Calculated properties

AgBiO2 (C2/m) was studied in r2SCAN, where its G-modulus equals 12.6 GPa, its Young's modulus (Y) equals 34.8 GPa, its Poisson ratio (ν) equals 0.38, its mass density equals 7.84 g/cm3, its bulk modulus under hydrostatic loading equals 44.9 GPa and its universal anisotropy equals 10. Sc₄MnAg₃ (P4/mmm) was studied in r2SCAN, where its G-modulus equals 32.4 GPa, its Young's modulus (Y) equals 85.6 GPa, its Poisson ratio (ν) equals 0.32, its mass density equals 5.85 g/cm3, its bulk modulus under hydrostatic loading equals 79.5 GPa and its universal anisotropy equals 0.63. Within r2SCAN, YbCuBi (P63mc) is found to have a G-modulus of 33.3 GPa, a Young's modulus (Y) of 83.9 GPa, a Poisson ratio (ν) of 0.26, a mass density of 10.7 g/cm3, a bulk modulus under hydrostatic loading of 56.3 GPa and a universal anisotropy of 0.57. VFePd₆ (P4/mmm) was studied in r2SCAN, where its G-modulus equals 78.0 GPa, its Young's modulus (Y) equals 205 GPa, its Poisson ratio (ν) equals 0.32, its mass density equals 10.7 g/cm3, its bulk modulus under hydrostatic loading equals 187 GPa and its universal anisotropy equals 0.98. Within r2SCAN, MgPtGe (F4̄3m) is found to have a G-modulus of 30.8 GPa, a Young's modulus (Y) of 84.4 GPa, a Poisson ratio (ν) of 0.37, a mass density of 8.81 g/cm3, a bulk modulus under hydrostatic loading of 110 GPa and a universal anisotropy of 0.05. In experiments on MoB2 (R-3m), the density is 7.12 g/cm³ (rhomb) and the bulk modulus is 314 GPa (powder, synchrotron XRD in diamond anvil cell to 24.1 GPa). In experiments on MoB2 (phase not stated), the Young's modulus is 569 GPa. Within r2SCAN, β-MoB₂ is found to have a G-modulus of 237 GPa, a Young's modulus (Y) of 567 GPa, a Poisson ratio (ν) of 0.20, a mass density of 7.14 g/cm3, a bulk modulus under hydrostatic loading of 310 GPa and a universal anisotropy of 0.05. Within r2SCAN, Y₂MgAg (P4/mmm) is found to have a G-modulus of 31.5 GPa, a Young's modulus (Y) of 79.5 GPa, a Poisson ratio (ν) of 0.26, a mass density of 5.06 g/cm3, a bulk modulus under hydrostatic loading of 55.5 GPa and a universal anisotropy of 0.72. Within r2SCAN+rVV10, Rb₄Nb₂OS₁₀ (Pca2₁) is found to have a G-modulus of 9.4 GPa, a Young's modulus (Y) of 24.6 GPa, a Poisson ratio (ν) of 0.30, a mass density of 3.20 g/cm3, a bulk modulus under hydrostatic loading of 20.5 GPa and a universal anisotropy of 0.07. Within r2SCAN, Gd₄Hf₃O₁₂ (P1̄) is found to have a G-modulus of 76.5 GPa, a Young's modulus (Y) of 200 GPa, a Poisson ratio (ν) of 0.31, a mass density of 8.83 g/cm3, a bulk modulus under hydrostatic loading of 169 GPa and a universal anisotropy of 0.26. Within r2SCAN, Y₈SiSe₄S₃ (R3̄m) is found to have a G-modulus of 51.3 GPa, a Young's modulus (Y) of 128 GPa, a Poisson ratio (ν) of 0.25, a mass density of 5.18 g/cm3, a bulk modulus under hydrostatic loading of 84.4 GPa and a universal anisotropy of 1.1. Within r2SCAN+U, Ba(VO)₂(HSeO₃)₂(SeO₃)₂ (P2₁/c) is found to have a G-modulus of 26.6 GPa, a Young's modulus (Y) of 66.8 GPa, a Poisson ratio (ν) of 0.25, a mass density of 4.27 g/cm3, a bulk modulus under hydrostatic loading of 42.4 GPa and a universal anisotropy of 1.1. As measured, LuAl2 (Fd-3m) has a density of 6.552 g/cm³ (X-ray density). Within r2SCAN, cubic Laves phase LuAl₂ is found to have a G-modulus of 72.7 GPa, a Young's modulus (Y) of 172 GPa, a Poisson ratio (ν) of 0.19, a mass density of 6.65 g/cm3, a bulk modulus under hydrostatic loading of 91.3 GPa and a universal anisotropy of 0.05. Experimentally, BaBiO3 (C2/m) has a bulk modulus of 157 GPa (high-pressure X-ray diffraction). Experimentally, BaBiO3 (orthorhombic) has a density of 7.88 g/cm³. Within r2SCAN, cubic perovskite BaBiO₃ is found to have a G-modulus of 64.9 GPa, a Young's modulus (Y) of 165 GPa, a Poisson ratio (ν) of 0.27, a mass density of 7.85 g/cm3, a bulk modulus under hydrostatic loading of 122 GPa and a universal anisotropy of 0.24. In the lab, Sc2Se3 (Sc2S3 type, orthorhombic, Fddd) shows a density of 4.55 g/cm³ (298 K). Within r2SCAN, Sc₂Se₃ (C2/m) is found to have a G-modulus of 36.5 GPa, a Young's modulus (Y) of 88.8 GPa, a Poisson ratio (ν) of 0.22, a mass density of 4.49 g/cm3, a bulk modulus under hydrostatic loading of 52.2 GPa and a universal anisotropy of 0.10. Cr₃B₇O₁₃Br (F4̄3c) was studied in r2SCAN+U, where its G-modulus equals 107 GPa, its Young's modulus (Y) equals 266 GPa, its Poisson ratio (ν) equals 0.24, its mass density equals 3.86 g/cm3, its bulk modulus under hydrostatic loading equals 169 GPa and its universal anisotropy equals 0.16. As measured, Ba3SiS5 (Pnma) has a density of 4.04 g/cm³ (X-ray diffraction). Within r2SCAN+rVV10, Ba₃SiS₅ (Pnma) is found to have a G-modulus of 24.8 GPa, a Young's modulus (Y) of 63.1 GPa, a Poisson ratio (ν) of 0.27, a mass density of 4.12 g/cm3, a bulk modulus under hydrostatic loading of 45.1 GPa and a universal anisotropy of 0.12. C₇H₆BFO₂ (P1̄) was studied in r2SCAN+rVV10, where its G-modulus equals 6.1 GPa, its Young's modulus (Y) equals 15.7 GPa, its Poisson ratio (ν) equals 0.29, its mass density equals 1.59 g/cm3, its bulk modulus under hydrostatic loading equals 11.7 GPa and its universal anisotropy equals 3.9. C₉H₆DyN₃O₇ (P1̄) was studied in r2SCAN+rVV10, where its G-modulus equals 15.2 GPa, its Young's modulus (Y) equals 39.5 GPa, its Poisson ratio (ν) equals 0.30, its mass density equals 2.74 g/cm3, its bulk modulus under hydrostatic loading equals 25.0 GPa and its universal anisotropy equals 3.9. Mn₄InC₂As (P6̄m2) was studied in r2SCAN, where its G-modulus equals 86.9 GPa, its Young's modulus (Y) equals 216 GPa, its Poisson ratio (ν) equals 0.24, its mass density equals 7.42 g/cm3, its bulk modulus under hydrostatic loading equals 140 GPa and its universal anisotropy equals 0.00. Within r2SCAN, CaLaCu (Cmcm) is found to have a G-modulus of 10.2 GPa, a Young's modulus (Y) of 27.1 GPa, a Poisson ratio (ν) of 0.33, a mass density of 4.33 g/cm3, a bulk modulus under hydrostatic loading of 25.4 GPa and a universal anisotropy of 3.3. Bi2CoGaO6 (Cm) was studied in r2SCAN+U, where its G-modulus equals 38.3 GPa, its Young's modulus (Y) equals 100 GPa, its Poisson ratio (ν) equals 0.31, its mass density equals 8.10 g/cm3, its bulk modulus under hydrostatic loading equals 77.7 GPa and its universal anisotropy equals 3.5. BaNiSi2 (Pmmn) was studied in r2SCAN, where its G-modulus equals 30.8 GPa, its Young's modulus (Y) equals 80.6 GPa, its Poisson ratio (ν) equals 0.31, its mass density equals 5.06 g/cm3, its bulk modulus under hydrostatic loading equals 69.2 GPa and its universal anisotropy equals 6.6. Within r2SCAN, PrNi₃ (R3̄m) is found to have a G-modulus of 48.2 GPa, a Young's modulus (Y) of 129 GPa, a Poisson ratio (ν) of 0.34, a mass density of 8.78 g/cm3, a bulk modulus under hydrostatic loading of 130 GPa and a universal anisotropy of 0.14. Within r2SCAN, La₃MgPd₁₂ (P4/mmm) is found to have a G-modulus of 41.4 GPa, a Young's modulus (Y) of 112 GPa, a Poisson ratio (ν) of 0.35, a mass density of 10 g/cm3, a bulk modulus under hydrostatic loading of 122 GPa and a universal anisotropy of 0.22.